Computed values

Task: estimate the r2SCAN result for Mg2AuGaSe4 [I-42m, tetragonal] (external pressure of 4 GPa).
Answer: volume 23.8 Å³/atom

Q: What does B1WC give for CdMn2SnO6 [R3, rhombohedral]?
A: The volume is 11.3 Å³/atom.

Task: estimate the PET-MAD-S 1.6 (machine-learned potential) result for Zr4C3N [P4/mmm, tetragonal].
Answer: volume 12.9 Å³/atom

Q: What does MS0 give for NaLaIn2Cl6 [R3, rhombohedral]?
A: The volume is 31.7 Å³/atom.

Q: What does PBEsol give for KGaSe2 [I-42d]?
A: The volume is 28.3 Å³/atom.

Task: estimate the SevenNet-l3i5 (machine-learned potential) result for Au3InSb2 [I4/mmm, tetragonal].
Answer: volume 24.2 Å³/atom

Task: estimate the PET-MAD-S 1.6 (machine-learned potential) result for Y2O2Te [I4/mmm, tetragonal] (external pressure of 2.5 GPa).
Answer: volume 18.5 Å³/atom

Task: estimate the PBEsol result for Na2HgS2 [I4/mmm, tetragonal].
Answer: volume 25.6 Å³/atom

Task: estimate the MACE-MPA-0 (machine-learned potential) result for MgCd2O3 [Cc, monoclinic].
Answer: volume 15.2 Å³/atom

Task: estimate the r²SCAN+D3(BJ) result for AcScSO6 [P312, trigonal].
Answer: volume 12.8 Å³/atom

Task: estimate the PBEsol result for RbCoSe2 [I-4m2, tetragonal].
Answer: volume 24.3 Å³/atom

Q: What does PBEsol give for Cd2Hg2ZnS5 [I-4m2, tetragonal]?
A: The volume is 23.7 Å³/atom.

Q: What does r²SCAN+D3(BJ)-ATM give for RbH2SeI [Pmma, orthorhombic]?
A: The volume is 32.0 Å³/atom.

Task: estimate the vdW-DF2 result for Ga2SiS [I-42d].
Answer: volume 24.6 Å³/atom

Q: What does r2SCAN give for ZnTe [P6_422, hexagonal] (ε_[1-100] = -0.8%, uniaxial)?
A: The volume is 25.8 Å³/atom.
Experimentally, unstrained ZnTe (F-43m) has a volume of 28.22 Å³/atom (diffraction).

Task: estimate the r2SCAN result for Au2CdSnTe4 [I-42m, tetragonal].
Answer: volume 33.3 Å³/atom

Q: What does r2SCAN give for Y2Si2O7 [P21/m]?
A: The volume is 12.9 Å³/atom.
Experimentally, Y2Si2O7 (P21/m) has a volume of 12.79 Å³/atom (diffraction).

Task: estimate the SevenNet-0 (machine-learned potential) result for VNbO4 [Cmm2].
Answer: volume 11.7 Å³/atom

Task: estimate the r2SCAN result for YZn2AlGa [F222, orthorhombic].
Answer: volume 18.0 Å³/atom

Task: estimate the r2SCAN result for K2Li4BiSb [Pmm2, orthorhombic] (ε_[001] = -0.75%, uniaxial).
Answer: volume 28.2 Å³/atom

Task: estimate the r²SCAN-L result for Mg2RuIn [Imm2, orthorhombic].
Answer: volume 17.6 Å³/atom

Task: estimate the vdW-DF3-opt1 result for Pd4Au [C2/m, monoclinic].
Answer: volume 15.3 Å³/atom

Task: estimate the HSEsol result for PtAg3 [Pm-3m] (+1% uniaxial strain along [111]).
Answer: volume 16.2 Å³/atom

Q: What does PET-MAD-S 1.6 (machine-learned potential) give for Ca2HgF6 [Immm, orthorhombic] (+1.2% (001) biaxial strain)?
A: The volume is 13.9 Å³/atom.

Task: estimate the HSE06 result for Sr2CaPt3Si6 [C2/m].
Answer: volume 20.1 Å³/atom

Q: What does HSE06 give for MnRe2FeB4 [Pm, monoclinic] (remark: doubtful)?
A: The volume is 9.4 Å³/atom.

Task: estimate the PET-MAD-S 1.6 (machine-learned potential) result for InAl2GaAsSb3 [Pm, monoclinic].
Answer: volume 28.9 Å³/atom

Task: estimate the r²SCAN+D3(BJ) result for HfSn2S4Se2 [Cm, monoclinic].
Answer: volume 24.1 Å³/atom

Q: What does r2SCAN give for Cd2Be2SSe3 [P3m1]?
A: The volume is 21.9 Å³/atom.

Q: What does HSE06 give for Pd2PtAl3 [P4/mmm, tetragonal]?
A: The volume is 14.3 Å³/atom.

Task: estimate the MACE-MPA-0 (machine-learned potential) result for TiMoCN [P4mm].
Answer: volume 10.2 Å³/atom

Task: estimate the r2SCAN result for Nb2W2RuC5 [P3m1].
Answer: volume 10.7 Å³/atom